DFT results

r2SCAN meta-GGA gives NaPSe2 [C2/m, no. 12] a formation energy from the elements of -0.6 eV/atom.

r2SCAN meta-GGA predicts that the hafnium tin titanium oxide HfSnTi2O8 [P2, no. 3] has a formation energy from the elements of -3.0 eV/atom.

DFT (PBE) gives the cesium silver gallium chloride Cs2AgGaCl6 [Fm-3m, no. 225] a formation energy from the elements of -1.4 eV/atom.

SCAN gives ordered Ta0.25Nb0.75Se2 [P2/m, no. 10] (remark: doubtful: it includes the strain energy of another functional's geometry) a formation energy from the elements of -0.7 eV/atom.

SCAN predicts that orthorhombic CsPbBr3 (remark: doubtful: it includes the strain energy of another functional's geometry) has a formation energy from the elements of -1.6 eV/atom.

DFT (PBEsol) predicts that the Lu-Pd-Sn compound Lu2Pd2Sn [P4/mbm, no. 127] has a formation energy from the elements of -0.9 eV/atom.

PBE+D3 gives CaCu2PbSe4 [I-4] a formation energy from the elements of -0.6 eV/atom.

DFT (PBE) gives HfSi5C6 [Pm, no. 6] a formation energy from the elements of -0.1 eV/atom.

DFT-LDA predicts that CuSbSe2 [R3m] has a formation energy from the elements of 0.0 eV/atom. In experiments on CuSbSe2 (Pnma), the formation enthalpy is -98.49 kJ/mol (powder, 298 K, EMF).

AM05 predicts that wurtzite SiGe [P63mc] (remark: doubtful: it includes the strain energy of another functional's geometry) has a formation energy from the elements of 0.0 eV/atom.

MACE-MPA-0 (machine-learned potential) predicts that Al5N2P3 [Imm2, no. 44] has a formation energy from the elements of -0.8 eV/atom.

DFT (PBEsol) predicts that Mg4As2Se [P4/mmm, no. 123] has a formation energy from the elements of -0.5 eV/atom.

DFT (PBEsol) gives Sr2ZrSnO6 [P4/mmm] a formation energy from the elements of -2.8 eV/atom.

PET-MAD-S 1.6 (machine-learned potential) gives ordered In0.375Ga0.625As [P3m1, no. 156] a formation energy from the elements of -0.4 eV/atom.

MACE-MPA-0 (machine-learned potential) gives Pb2ZrRuO6 [P4/mmm] a formation energy from the elements of -1.8 eV/atom.

DFT (PBE) gives the molybdenum titanium nitride MoTiN2 [C2, no. 5] (remark: doubtful: it includes the strain energy of another functional's geometry) a formation energy from the elements of -0.9 eV/atom.

PET-OMat-S (machine-learned potential) gives the ruthenium manganese telluride RuMn3Te8 [R-3, no. 148] a formation energy from the elements of -0.2 eV/atom.

PBE+U gives the europium vanadium germanide EuV6Ge6 [P6/mmm, no. 191] a formation energy from the elements of -0.3 eV/atom.

revPBE gives the tantalum vanadium nitride TaVN2 [Imm2, no. 44] (remark: doubtful: it includes the strain energy of another functional's geometry) a formation energy from the elements of -1.0 eV/atom.

LAK gives ordered SnZr0.5Ti0.5O3 [R3m, no. 160] (remark: doubtful: it includes the strain energy of another functional's geometry) a formation energy from the elements of -2.6 eV/atom.

PBE+U gives K3Mn2SbO6 [C2/m, no. 12] a formation energy from the elements of -1.9 eV/atom.

optB88-vdW gives Ta2Si4C3Ge3 [P3m1, no. 156] a formation energy from the elements of 0.2 eV/atom.

r2SCAN+rVV10 predicts that calcite-type InBO3 [R-3c] has a formation energy from the elements of -2.3 eV/atom.

AM05 predicts that the Y-Zn-Sn compound YZnSn [Ima2, no. 46] has a formation energy from the elements of -0.5 eV/atom.

MACE-MPA-0 (machine-learned potential) predicts that FeVN2Cl2 [P-6m2, no. 187] (remark: doubtful: it includes the strain energy of another functional's geometry) has a formation energy from the elements of -0.3 eV/atom.

r2SCAN meta-GGA predicts that LiNbO3-type GaFeO3 [R3c] (remark: not the ground state) has a formation energy from the elements of -1.8 eV/atom.

r2SCAN meta-GGA gives the scandium silver selenide ScAgSe2 [P2_12_12_1, no. 19] a formation energy from the elements of -1.3 eV/atom.

r2SCAN meta-GGA gives ordered Ca0.5Sr0.5HfO3 [Pmm2, no. 25] a formation energy from the elements of -3.6 eV/atom.

MACE-MPA-0 (machine-learned potential) gives Hf2CrCN2 [I4/mmm, no. 139] (remark: not the ground state) a formation energy from the elements of -1.2 eV/atom.

PBE+U predicts that the lithium chromium manganese oxide Li2CrMn2O7 [P-1, no. 2] has a formation energy from the elements of -2.1 eV/atom.

DFT (PBEsol) gives the titanium tantalum vanadium carbide Ti6TaVC4 [Cm, no. 8] (remark: doubtful: it includes the strain energy of another functional's geometry) a formation energy from the elements of -0.7 eV/atom.

PBE+D3(BJ) gives TaPtTe4 [P2/m] a formation energy from the elements of -0.2 eV/atom.